compound, space group, case, method, remark, computed bandgap energy [eV], observed
InSc3N4, P21/m, -1.5% uniaxial strain parallel to [100], SCAN, -, 1.15, -
Mo2W2S7Te, P3m1, +1.5% equibiaxial strain in (0001), r2SCAN+rVV10, doubtful: the gap is so narrow that the bands may be crossed or inverted, 0.08, -
Sn2TiSiO8, P3m1, P = 2 GPa, HSEsol, -, 5.00, -
H2CdO2, P3m1, -, PBE+D3(BJ), -, 1.17, "H2CdO2 (P-3m1): band gap 4.45 eV (nanostructure, 40 nm, optical absorption)"
Sn2S3Se, P3m1, -, PBE0@PBE, -, 2.00, -
CuCo7, C2/m, +1% uniaxial strain parallel to [001], vdW-DF-C09, -, 0.00, -
sphalerite (ZnS), -, -, HSE06@PBE, -, 3.13, "band gap 3.7 eV (zincblende, 300 K)"
HfTiSrBaO6, I-4, -1% equibiaxial strain in (110), DFT-LDA, -, 2.52, -